CdO (space group Fm-3m), +0.8% biaxial strain in the (001) plane by r2SCAN+D4 => DOS within ~0.2 eV of EF 0.051 states/eV per atom
RbInBiH (space group P3m1) by optB88-vdW => c44 12.77 GPa, ν_VRH 0.254, isotropic aggregate VP 2.551 km s⁻¹, polycrystalline transverse sound velocity 1.464 km s⁻¹, θD from the mean sound velocity 153.4 K
La2Zn17 (space group R-3m) by DFT (PBEsol) => cell volume per atom 16.0 Å3/atom; vs experiment: volume 16.89 Å³/atom (diffraction)
H4FeO2Br2 (space group C2/m, #12) by r2SCAN meta-GGA => magnetization M 0.44 μB per atom
Ti3TaAl2N2 (titanium tantalum aluminum nitride) (space group P-3m1, #164), P-3m1 order with 0% unlike pairs by DFT (PBEsol) => formation energy from the elements -1.18 eV atom⁻¹
Cs4Au2AsP (space group Amm2, #38), -0.8% uniaxial strain along [100] by DFT (PBEsol) => calculated E_gap 0.70 eV
Pb2Cd2SnS5 (space group I4mm), -0.5% biaxial strain in the (110) plane by HSE06 hybrid DFT => lattice parameter a 4.091 Å, cell length c 28.65 Å, density ρ 6.362 g/cm^3, mean nearest-neighbor separation 2.664 Å, shortest bond length from Sn to its first coordination sphere 2.616 Å, maximum distance from Sn to its first-shell neighbors 3.495 Å
Ta2GaC MAX phase (space group P6_3/mmc, #194), +1% biaxial strain in the (0001) plane by r2SCAN meta-GGA => calculated E_gap 0.00 eV
In4NPAs2 (space group P3m1, #156) by r2SCAN meta-GGA => cell volume per atom 24.4 Å3/atom
PbRuO3 (space group Pnma), at 4 GPa by DFT (PBEsol) => DOS within ~0.4 eV of EF 0.685 states/eV per atom
NbCu3 (space group Fm-3m) by r2SCAN meta-GGA => formation energy from the elements 0.10 eV atom⁻¹
KRb5Au2Br4 (potassium rubidium gold bromide) (space group C2/m, #12) by HSE06 hybrid DFT => bulk modulus B0 11 GPa
HfZrTi2N4 (hafnium zirconium titanium nitride) (space group R3m, #160), at 9 GPa by r2SCAN meta-GGA => volumetric change -3.011 %
PuSe (plutonium selenide) (space group Pm-3m, #221) by MS0 => DOS within ~0.2 eV of EF 1.095 states/eV per atom, average Fermi velocity 1.174 10⁵ m/s, spin polarization ratio near the Fermi energy 99.27 %, highest spin moment of any atom 5.693 μB
BaNbSb2 (barium niobium antimonide) (space group R-3m, #166) by PET-OMAD-S (machine-learned potential) => bulk modulus B0 59 GPa
C2H6Mg (space group P21/c), on the lattice of C2H6Zn by rVV10 => CBM effective mass 0.58 m0
Ag4InSn2Sb (silver indium tin antimonide) (space group I4/mmm, #139) by HSE06 hybrid DFT => formation energy from the elements 0.22 eV atom⁻¹
BaV3O8 (barium vanadium oxide) (space group C2/m, #12), +2% biaxial strain in the (001) plane, other dimensions held by PBEsol+DMFT => largest long-lived d-shell local moment in the paramagnetic state 0.933 μB, largest instantaneous d-electron local moment 1.530 μB
YLu2TaO7 (space group Cmcm) by TPSS => reciprocal of the direction-averaged inverse hole effective mass 1.528 m0
C4H9Cl2F3O3PTeSb (space group P2_1/c, #14) by HSE06+D3(BJ) => CBM effective mass 1.28 m0
Th-Pb compound ThPb (space group I4_1/amd, #141) by DFT (PBEsol) => formation energy from the elements -0.28 eV atom⁻¹
rock-salt HgO, at 4 GPa by HSE06 hybrid DFT => DOS within ~0.2 eV of EF 0.252 states/eV per atom, average Fermi velocity 3.360 10⁵ m/s
C4H8N10O8 (space group P-1, #2) by DD-RSH-CAM => calculated E_gap 5.53 eV
Y2Co5As2 (yttrium cobalt arsenide) (space group P4/mmm, #123) by MS-PBEl => DOS within ~0.2 eV of EF 0.468 states/eV per atom, spin polarization ratio near the Fermi energy 14.15 %, highest spin moment of any atom 1.444 μB